| formula | space group | system | method | remark | result | experiment |
|---|---|---|---|---|---|---|
| CuRhMoW | Pmmm, #47 | - | HSE06 | - | computed bandgap 0.00 eV | - |
| Bi2Lu3La3O6 | Cm, #8 | - | GGA-PBEsol | - | volume per atom 19.4 Å^3/atom | - |
| Pb2ScNaO6 | R3, #146 | - | GGA-PBEsol | doubtful | hole eff. mass (directional harmonic avg.) 3.241 m₀ | - |
| AlZnMgY | F-43m, #216 | 1.5 GPa | GGA-PBEsol | without LO-TO splitting | highest-frequency Γ mode without LO–TO splitting 273 cm-1 | - |
| Ga2InNAs2 | Imm2, #44 | sheared by +2.25% between the [100] and [001] axes | r²SCAN | - | nearest-neighbor distance averaged over all atoms 2.277 angstrom; shortest N nearest-neighbour distance 2.104 angstrom; longest N–neighbour distance in the first coordination sphere 2.241 angstrom | - |
| Al2Cs2As2S | C2/m, #12 | 6 GPa | B3LYP | - | computed bandgap 2.84 eV | - |
| Co2GaGe2 | P-3m1 | - | r²SCAN | without LO-TO splitting | highest-frequency Γ mode without LO–TO splitting 306 cm-1 | - |
| SbAsP6 | R3, #146 | - | GGA-PBEsol | without LO-TO splitting | highest-frequency Γ mode without LO–TO splitting 400 cm-1 | - |
| MoV2N3 | R32, #155 | - | GGA-PBEsol | - | DOS within ~0.2 eV of E_F 0.403 states/eV per atom; G_Hill 262.4 GPa; Hill Young's modulus E_H 636.5 GPa; single-crystal elastic constant C11 690.8 GPa; single-crystal elastic constant C12 181.6 GPa; single-crystal elastic constant C13 175.1 GPa | - |
| BiCdBa2As | Cmc21, #36 | - | WC | - | heat of formation -0.87 eV/atom | - |
| GaCuMg2Se4 | I-42m, #121 | +2.4% strain along the [110] axis, no transverse cell relaxation | r²SCAN | without LO-TO splitting | highest-frequency Γ mode without LO–TO splitting 293 cm-1 | - |
| CsKSbH | P3m1 | - | GGA-PBEsol | - | single-crystal elastic constant C44 2.84 GPa; G_Hill 3.08 GPa; Hill Young's modulus E_H 8.14 GPa; Voigt-Reuss-Hill Poisson ratio ν_VRH 0.322; v_L (polycrystal) 1.859 km s⁻¹; v_t (polycrystal) 0.954 km s⁻¹ | - |
| BiSb3O8 | C2, #5 | (001) biaxial strain, ε = +1% | GGA-PBEsol | without LO-TO splitting | highest-frequency Γ mode without LO–TO splitting 736 cm-1 | - |
| Sc4Ga3N7 | R3m | - | r²SCAN | - | computed E_g^dir 1.619 eV | - |
| ScP | P63/mmc | - | SCAN | - | volume per atom 19.1 Å^3/atom | ScP (Fm-3m): volume 18.74 Å³/atom (diffraction) |
| NbTiC | R-3m, #166 | - | HSE06 | - | DOS within ~0.2 eV of E_F 0.422 states/eV per atom | - |
| ZrTi2O | Cmmm | - | r²SCAN | - | DOS within ~0.4 eV of E_F 0.559 states/eV per atom | - |
| CdSnGeO4 | Pmc21 | - | r2SCAN0 | - | computed E_g^dir 2.596 eV | - |
| NaHTe | P21/m, #11 | - | r2SCAN+D3(BJ) | - | heat of formation -0.50 eV/atom | - |
| Cu2GeTe3 (copper germanium telluride) | Imm2, #44 | - | r2SCAN-L | - | DOS within ~0.2 eV of E_F 0.171 states/eV per atom | - |
| LiAlO2 | I-42d | - | GGA-PBEsol | without LO-TO splitting | highest-frequency Γ mode without LO–TO splitting 759 cm-1 | - |
| YInO3 (yttrium indate) | P63cm, #185 | - | r2SCAN+D3(BJ)-ATM | - | computed bandgap 2.64 eV | band gap 3.8 eV (powder, diffuse reflectance edge) |
| Ru2GeO | R3m, #160 | - | r2SCAN+rVV10 | - | DOS within ~0.2 eV of E_F 0.732 states/eV per atom; mean magnitude of the group velocity on the Fermi surface 2.856 10⁵ m/s | - |
| Ga5P3As2 | Imm2, #44 | - | optB88-vdW | - | heat of formation -0.38 eV/atom | - |